Computed values

At the r²SCAN level, double perovskite Sr2CaUO6 shows a bulk modulus of 109 GPa.
According to r²SCAN, 2H-zinc sulphide has a volume of 19.6 Å³ per atom. Experiment gives ZnS (P63mc) a volume of 19.81 Å³/atom (diffraction).